Simulation summary

At the PET-MAD-S 1.6 (machine-learned potential) level, AlN6Sc4Y (No. 12) shows an average volume per atom of 11.4 A^3/atom.

At the r2SCAN meta-GGA level, HfWN2 (P-6m2) shows an average volume per atom of 11.0 A^3/atom.

According to rev-vdW-DF2, CGe4Si3 (No. 156) has an average volume per atom of 19.5 A^3/atom.

At the vdW-DF-C09 level, Ba6BiN2Sb (No. 187) shows an average volume per atom of 32.0 A^3/atom.

At the PET-OMAD-S (machine-learned potential) level, PdPt5Ge3 (Amm2) shows an average volume per atom of 15.1 A^3/atom.

According to DFT (PBE), HfTiO4 (Pmn21) has an average volume per atom of 19.0 A^3/atom.

According to DFT (PBEsol), Ni (No. 225) has an average volume per atom of 10.4 A^3/atom. When it is measured, the volume is 10.94 Å³/atom (293 K, diffraction).

According to DFT (PBEsol), HfO8Sn2Zr (No. 2) has an average volume per atom of 12.4 A^3/atom.

At the SevenNet-l3i5 (machine-learned potential) level, Ge5Mg2O8Sn (No. 6) shows an average volume per atom of 14.0 A^3/atom.

According to DFT (PBEsol), C5GePb2Si4 (No. 8) (remark: doubtful: a reported test of magnetic order or of stability may not show what is said of it) has an average volume per atom of 17.3 A^3/atom.

At the PET-MAD-S 1.6 (machine-learned potential) level, zinc-blende AsIn (No. 216) shows an average volume per atom of 28.4 A^3/atom. Measurements on it find a volume of 27.79 Å³/atom (diffraction).

At the DFT (PBE) level, ordered Ge0.625Si0.375 (No. 156) shows an average volume per atom of 22.3 A^3/atom.